Calculated properties

indium orthotantalate (InTaO4) in #12 was studied in GW (G₀W₀@r²SCAN), where its theoretical band gap equals 5.14 eV. gray elemental selenium ((0001) in-plane biaxial strain of -3%) was studied in HSE06+D3(BJ), where its theoretical band gap equals 1.33 eV. In the lab, unstrained Se (P3121) shows a band gap of 1.74 eV. alpha-cristobalite germanium(IV) oxide ((110) in-plane biaxial strain of +2%) was studied in hybrid DFT (HSE06), where its theoretical band gap equals 5.46 eV. Experimentally, unstrained GeO2 (rutile, P42/mnm) has a band gap of 4.68 eV (10 K, optical absorption). Within BEEF-vdW, CTGS (Ca3Ga3Si2TaO14) is found to have a theoretical band gap of 3.95 eV. VCr3Se5S in #1 was studied in hybrid DFT (HSE06), where its theoretical band gap equals 0.49 eV. MgCdTe2 in #115 was studied in DFT (LDA), where its theoretical band gap equals 1.23 eV. Within HISS, Ta4N3 in #139 is found to have a theoretical band gap of 0.00 eV. Within DFT (LDA), Mg3IrAu2 in #123 is found to have a theoretical band gap of 0.00 eV. CsMgRhCl6 in #149 was studied in N12-SX, where its theoretical band gap equals 3.74 eV. Within hybrid DFT (HSE06), magnesium difluoride (MgF2) in #205 (under 8 GPa pressure) is found to have a theoretical band gap of 9.93 eV. When MgF2 (P42/mnm) at ambient pressure is measured, the band gap is 12.0 eV. Pd3PtPb4 in #6 was studied in r²SCAN+SOC, where its theoretical band gap equals 0.00 eV. Within HISS, BaSrSe2O6 in R-3 is found to have a theoretical band gap of 6.48 eV.